Computed values

When a mercury dopant on a gallium site (Hg_Ga) (next to 6 Ga, 2 Hf and 4 Ti) in HfTiGa4 (No. 119) (1-in-16 replacement) is calculated with PBE, the density of states within about 0.4 eV of the Fermi energy is 0.366 states/eV per atom.
When LiCuS (No. 131) is calculated with r2SCAN, the average electron effective mass is 0.15 m_e.
When face-centered cubic lead is calculated with PBEsol, the volume is 30.0 A^3/atom. Experimentally, Pb (Fm-3m) has a volume of 30.33 Å³/atom (diffraction).
When the (110) surface of AlN (F-43m) (4.6 Å film) is calculated with PBEsol, the VBM depth below vacuum is 5.24 eV. In experiments on AlN (P63mc), the ionisation energy is 9.5 eV (air-exposed epitaxial film, unchanged after sputter and anneal, synchrotron ARUPS).
When Mg3SSe2 (No. 156) is calculated with MACE-MPA-0+D3(BJ) (machine-learned potential), the formation energy is -1.32 eV per atom.
We ran PW91 on the (1 1 0) surface plane of InAl2N3 (No. 36) (t_film = 14.7 Å) and found that its calculated minimum direct energy gap is 1.792 eV.
When InSc2GaAl2N6 (No. 8) is calculated with PBE, the hole eff. mass (directional harmonic avg.) is 2.027 m_e and the mixing enthalpy with respect to Cm InGa3Al2N6 and Cm InSc3Al2N6 is 21.09 meV atom⁻¹.
When Ti2GeSiO8 (No. 5) is calculated with PBEsol (remark: doubtful), the average electron effective mass is 4.54 m_e.
We ran PBE on Ga3AlAs4 (No. 8) and found that its calculated band gap E_g is 0.95 eV. As measured, Ga0.75Al0.25As (alloy, F-43m) has a band gap of 1.81 eV (film, 300 K, direct, reflectivity).
When Ga4YInAl4N10 (No. 6) is calculated with PBE0@PBE, the calculated band gap E_g is 3.03 eV.
When a sheet of ZrPtS2Se2 (No. 6) (2 ML) is calculated with LDA (remark: doubtful), the electron affinity χ is 5.67 eV.
When Ta3V (No. 10) ((001) biaxial strain ε = -0.8% (a {211} plane of the underlying cubic structure)) is calculated with PBEsol, the density of states within about 0.4 eV of the Fermi energy is 1.383 states/eV per atom.